{"compound": "YFeB", "space_group": "P4/nmm", "method": "PET-OMat-S (machine-learned potential)", "volume per atom [Å³/atom]": 16.0}
{"compound": "La2Ag3Ga", "space_group": "Cm", "method": "PET-OMat-S (machine-learned potential)", "volume per atom [Å³/atom]": 24.3}
{"compound": "WCu2Al", "space_group": "P4mm", "method": "r2SCAN", "volume per atom [Å³/atom]": 13.2}
{"compound": "Sr2IrCd", "space_group": "Cm", "system": "+2.25% equibiaxial strain in (001)", "method": "PBEsol", "volume per atom [Å³/atom]": 34.6}
{"compound": "Mg2Al2S3Te2", "space_group": "P-3m1", "system": "-0.8% equibiaxial strain in (0001)", "method": "HSE06+D3", "volume per atom [Å³/atom]": 23.6}
{"compound": "BAl3N3P", "space_group": "Amm2", "method": "HSE06", "volume per atom [Å³/atom]": 11.1}
{"compound": "Rb2PdF5", "space_group": "P4/mmm", "method": "SevenNet-l3i5 (machine-learned potential)", "volume per atom [Å³/atom]": 20.7}
{"compound": "BaGeN2", "space_group": "P4/nmm", "method": "r²SCAN+rVV10", "volume per atom [Å³/atom]": 15.3}
{"compound": "MgZrRu4", "space_group": "F-43m", "method": "PET-OMAD-S (machine-learned potential)", "volume per atom [Å³/atom]": 15.7}
{"compound": "SrSiO3", "space_group": "Pm-3m", "system": "at 5 gigapascals", "measured": "SrSiO3 (C2/c) at ambient pressure: volume = 14.87 Å³/atom (293 K, diffraction)", "method": "rigid-ion Morse (force field)", "volume per atom [Å³/atom]": 10.2}
{"compound": "rock-salt BaTe", "system": "+1.5% equibiaxial strain in (001)", "measured": "unstrained BaTe (Fm-3m): volume = 42.62 Å³/atom (diffraction)", "method": "r2SCAN", "volume per atom [Å³/atom]": 45.2}
{"compound": "GeZr3O8", "space_group": "I-42m", "measured": "volume = 10.91 Å³/atom (diffraction)", "method": "PET-MAD-S 1.6+D3(BJ) (machine-learned potential)", "volume per atom [Å³/atom]": 10.9}
{"compound": "TaRhAgCu", "space_group": "F-43m", "method": "r²SCAN+rVV10", "volume per atom [Å³/atom]": 14.9}
{"compound": "antiperovskite Ba3SnO", "measured": "volume = 32.34 Å³/atom (diffraction)", "method": "PBEsol+D3", "volume per atom [Å³/atom]": 31.2}
{"compound": "α-ThSi2-type LaGe2", "system": "+1% [001] uniaxial strain", "method": "r2SCAN", "volume per atom [Å³/atom]": 24.2}
{"compound": "Nb6Cr", "space_group": "C2/m", "system": "-1% [100] uniaxial strain", "method": "HSE12s", "volume per atom [Å³/atom]": 17.0}
{"compound": "Ca2Al2Se5", "space_group": "P-3m1", "method": "PET-MAD-S 1.6+D3(BJ) (machine-learned potential)", "volume per atom [Å³/atom]": 25.6}
{"compound": "LiZnP", "space_group": "P4/nmm", "measured": "LiZnP (F-43m): volume = 16.08 Å³/atom (diffraction)", "method": "PBEsol", "volume per atom [Å³/atom]": 15.6}
{"compound": "Pb4CdTeSe4", "space_group": "I4/m", "method": "PET-MAD-S 1.6 (machine-learned potential)", "volume per atom [Å³/atom]": 29.4}
{"compound": "HfScIn", "space_group": "P4/nmm", "method": "r2SCAN", "volume per atom [Å³/atom]": 23.6}
{"compound": "Mn3N", "space_group": "P6322", "method": "r²SCAN+rVV10", "remark": "not the ground state", "volume per atom [Å³/atom]": 11.4}
{"compound": "Sr2PbSe3", "space_group": "P-3m1", "method": "PBEsol", "volume per atom [Å³/atom]": 29.5}
{"compound": "NbHfAl", "space_group": "Imma", "method": "HSE06", "volume per atom [Å³/atom]": 18.9}
{"compound": "TaV2 Laves phase", "space_group": "Fd-3m", "measured": "volume = 15.29 Å³/atom (diffraction)", "method": "PET-OMat-S (machine-learned potential)", "volume per atom [Å³/atom]": 15.1}